Computed values

Task: estimate the PBE0 result for Ba4CaMgSi8B4O28 [Cm].
Answer: calculated E_gap 7.39 eV

Q: What does the study of doping limits (r2SCAN+rVV10, against HSE06's band edges) give for MgMoN2 [P63/mmc]?
A: The n-type Fermi-level pinning position below the conduction band edge is -0.35 eV, the E_pin(p-type) − E_VBM is -1.84 eV and the larger of the n-type and p-type doping limits is -0.35 eV.

Experimentally, Bi2Te2Se (R-3m) has a band gap of 0.3 eV (n-type).
Q: What does vdW-DF-cx give for tetradymite-type Bi2Te2Se [#166]?
A: The calculated E_gap is 0.08 eV.

Experiment gives Co2GeO4 (Fd-3m) an optical gap of 3.16 eV (at an unstated temperature, by diffuse reflectance spectroscopy).
Task: estimate the HSE06 result for spinel Co2GeO4.
Answer: calculated E_gap 3.10 eV

Q: What does r2SCAN give for monoclinic Nb2Te3 [#12]?
A: The particle flatness (Wulff model) is 8.447.

Q: What does r2SCAN+rVV10 give for the (001) surface of CaHI [P4/nmm]?
A: The VBM depth below vacuum is 6.70 eV.

Task: estimate the r2SCAN result for a tetragonal Ni4FeS4(112) slab [#121].
Answer: γ_surf 0.59 J/m²

Task: estimate the r2SCAN+U result for KGe2V3O9 [P63/mmc].
Answer: surface V_O formation energy 2.49 eV

Task: estimate the r2SCAN result for a D019 MoIr3(0001) slab.
Answer: γ_surf 2.73 J/m²

Q: What does r2SCAN+rVV10 give for orthorhombic Ba3As4 [#43]?
A: The shear modulus of elasticity is 20 GPa and the modulus of elasticity is 50 GPa.

Q: What does r2SCAN give for cubic LiPdGa2 [#225]?
A: The D_calc is 7.37 g cm⁻³, the energy above the convex hull of competing phases is 8 meV/atom, the cohesive energy is 3.36 eV atom⁻¹ and the density of states at the Fermi level is 0.20 per eV per atom.

Task: estimate the r2SCAN result for orthorhombic GdAl4 [#74].
Answer: RMS Fermi velocity vF,rms 5.79 10⁵ m/s, ωp (E ∥ a) 4.45 eV, b-axis plasma frequency 2.43 eV and unscreened plasma frequency along c 2.74 eV

Task: estimate the r2SCAN result for rhombohedral Mg4Ag5In [#166].
Answer: shear modulus of elasticity 30 GPa and modulus of elasticity 79 GPa

Task: estimate the r2SCAN+rVV10 result for orthorhombic Mn2B3 [#63].
Answer: bulk modulus B 230 GPa

Q: What does r2SCAN+rVV10 give for interstitial Mg in monoclinic Y5SnTe5 [#12]?
A: The interstitial magnesium binding energy is -0.12 eV, the voltage for inserting one magnesium atom is -0.06 V, the partial atomic volume of a single added Mg atom is -1.6 Å^3 and the M_tot(host cell + one Mg atom) − M_tot(host cell) is 0.00 Bohr magnetons.

Q: What does the study of a defect (r2SCAN, against HSE06's band edges) give for interstitial Fe in Ag2MgGeO4 [I-4]?
A: The defect formation energy E_f (EF at midgap, most favorable chemical potentials) is 3.81 eV and the ΔEf of the interstitial (EF at mid-gap, μ of the pure element) is 0.07 eV.

Q: What does r2SCAN give for orthorhombic Y3VO6 [#36]?
A: The formation energy from the elements is -3.52 eV atom⁻¹.

Experimentally, MgGeP2 (sphalerite, F-43m) has a density of 2.92 g/cm³ (298 K, X-ray).
Task: estimate the r2SCAN result for chalcopyrite MgGeP2.
Answer: D_calc 2.99 g cm⁻³, energy above the convex hull of competing phases 4 meV/atom and cohesive energy 3.49 eV atom⁻¹

Task: estimate the the study of doping limits (r2SCAN, against HSE06's band edges) result for orthorhombic PrOS [#64].
Answer: n-type Fermi-level pinning position below the conduction band edge 0.67 eV and E_pin(p-type) − E_VBM -0.85 eV

Task: estimate the r2SCAN result for hexagonal BaZn3ScGaO7 [#186].
Answer: particle flatness (Wulff model) 1

Q: What does PBEsol give for rhombohedral TiVC2 [#166]?
A: The formation energy from the elements is -0.73 eV atom⁻¹.

Task: estimate the r2SCAN+rVV10 result for 1T-NiTe2 [#164] (orbitals: Ni Te).
Answer: Ni s contribution to the DOS at the Fermi level of the freestanding layer 1 %, proportion of nickel d states in the Fermi-level density of states of the isolated monolayer 30 %, Te s contribution to the DOS at the Fermi level of the freestanding layer 1 % and Te-p fraction of N(EF) for the isolated layer 65 %

In experiments on BeP2 (phase not stated), the density is 2.49 g/cm³.
Task: estimate the r2SCAN result for monoclinic BeP2 [#14].
Answer: D_calc 2.41 g cm⁻³, energy above the convex hull of competing phases -210 meV/atom and cohesive energy 3.92 eV atom⁻¹

Q: What does HSEsol give for stannite Cu2HgGeTe4 [I-42m]?
A: The calculated E_gap is 0.41 eV.